We ran PBE+D3 on LiIn (Fd-3m) and found that its longitudinal sound velocity is 3.30 km/s, its transverse sound speed cT is 1.58 km/s and its Debye characteristic temperature is 175 K. In experiments on Gd3Ga5O12 (Ia-3d), the longitudinal speed of sound is 6.4 km/s (garnet, single crystal, 293 K, Hill average of single-crystal constants, adiabatic, ultrasonic pulse), the transverse speed of sound is 3.529 km/s (garnet, single crystal, 298 K, Hill average of single-crystal constants, adiabatic, ultrasonic pulse) and the Debye temperature is 520 K. We ran PBE+D3 on Gd3Ga5O12 (Ia-3d) and found that its longitudinal sound velocity is 6.13 km/s, its transverse sound speed cT is 3.35 km/s and its Debye characteristic temperature is 486 K. When BaMn2As2 (I4/mmm) is measured, the Debye temperature is 246 K (tetragonal ThCr2Si2-type, calorimetric, low-temperature heat capacity). We ran PBE+U on BaMn2As2 (I4/mmm, no. 139) and found that its longitudinal sound velocity is 3.73 km/s, its transverse sound speed cT is 2.06 km/s and its Debye characteristic temperature is 229 K. When GdMnO3 (Pnma) is measured, the Debye temperature is 474 K (orthorhombic, 300 K). We ran PBE+U on perovskite GdMnO3 and found that its longitudinal sound velocity is 5.62 km/s, its transverse sound speed cT is 3.00 km/s and its Debye characteristic temperature is 433 K.